DFT results

GGA-PBEsol run on PbB₂ZrO₆ in R3̄, at 8 GPa finished: V/N = 11.5 Å3/atom
PET-OMat-S (machine-learned potential) run on hcp Mg in P6₃/mmc, +3% biaxial strain in the (0001) plane finished: V/N = 23.6 Å3/atom [experiment: unstrained Mg (P63/mmc): volume = 23.79 Å³/atom (diffraction)]
TM run on PbCd₃S₄ in Pm (remark: doubtful: it relaxed to a cell whose proportions differ from the given one's by over 8%) finished: V/N = 25.9 Å3/atom
r²SCAN run on Sc3Sn in Pm-3m finished: V/N = 23.0 Å3/atom
r²SCAN+rVV10 run on MgV2O6 in P-31m finished: V/N = 10.0 Å3/atom [experiment: MgV2O6 (C2/m): volume = 11.28 Å³/atom (diffraction)]
GGA-PBEsol run on Ti₃VNi₄ in P4/mmm finished: V/N = 12.7 Å3/atom
GGA-PBEsol run on K₃FeO₄ in I4/mmm finished: V/N = 17.2 Å3/atom [experiment: K3FeO4 (Pnma): volume = 17.15 Å³/atom (diffraction)]
PET-OMat-S (machine-learned potential) run on La4NiPdN4 in Cmmm, +2.4% biaxial strain in the (001) plane finished: V/N = 18.1 Å3/atom